Calculated properties

1. monoclinic Ba2CPNBr2 (space group Cm): PET-MAD-S 1.6 (machine-learned potential) (remark: doubtful: it relaxed to a cell whose proportions differ from the given one's by over 8%) formation energy from the elements -1.57 eV per atom
2. Mg3AuAg2 (space group P4/mmm): EAM (force field) (remark: without LO-TO splitting) top zone-centre optical mode 280 cm^-1
3. D022 NbAl3 (space group I4/mmm), La substituting for Nb, 1 in 9: HSE12s DOS near EF (about ±0.4 eV) 0.179 states/eV per atom
4. UCu2As2 (space group P-3m1): DFT (PBEsol) DOS near EF (about ±0.4 eV) 1.019 states/eV per atom, spin polarization near the Fermi level 90.99 %, maximum atom-resolved spin moment 1.832 Bohr magnetons
5. orthorhombic silver thiogallate (space group Pmn2_1): DFT (PBEsol) V/N 21.5 A^3/atom [observed: AgGaS2 (I-42d): volume 21.15 Å³/atom (diffraction)]
6. orthorhombic Pd2Au12AlIn (space group Cmmm): r2SCAN meta-GGA (remark: doubtful: it includes the strain energy of another functional's geometry) mixing enthalpy with respect to I4/mmm PdAu6In and I4/mmm PdAu6Al 5.013 meV/atom
7. rhombohedral Ca2Pt3Sn (space group R-3m), Pd_Pt, on 1 of 12 sublattice sites: DFT-LDA DOS near EF (about ±0.4 eV) 0.443 states/eV per atom
8. tetragonal VIr, Ta_V, on 1 of 16 sublattice sites: HSE06 hybrid DFT DOS near EF (about ±0.4 eV) 0.701 states/eV per atom
9. orthorhombic CaPtAl (space group Pbcm), (010) slab, 7.5 Å slab: BEEF-vdW work function φ 3.53 eV
10. trigonal SrCoAsO6 (space group P312), (11-20) slab, 7.3 Å slab: r²SCAN+rVV10 surface energy σ 0.97 J/m^2
11. Mo5Se8Te2, nanosheet: DFT (PBEsol) ionization energy 5.21 eV
12. monoclinic FeBi2F8 (space group C2/m), (010) slab, 3.7 Å slab: HISS EA 2.92 eV
13. orthorhombic Mn5B3 (space group Fmmm), C_B (10-fold site), on 1 of 12 sublattice sites: r2SCAN meta-GGA DOS near EF (about ±0.4 eV) 0.471 states/eV per atom, spin polarization near the Fermi level 47.00 %, total spin moment ms of the cell 33.05 Bohr magnetons, maximum atom-resolved spin moment 2.053 Bohr magnetons
14. tetragonal Ag5ZnIn (space group P4/mmm), Sn_In, on 1 of 4 sublattice sites: HSE03 DOS near EF (about ±0.4 eV) 0.311 states/eV per atom
15. monoclinic PdAu2Sn4 (space group C2/m), (110) slab, 11.7 Å slab: r²SCAN+SOC work function φ 4.38 eV
16. monoclinic V2Ru3Ir3 (space group Pm), Vac_Ir⁰ (site 1 of 3), 32-atom supercell, referenced to the pure elements: DFT-LDA (remark: doubtful: it includes the strain energy of another functional's geometry) E_f 3.65 eV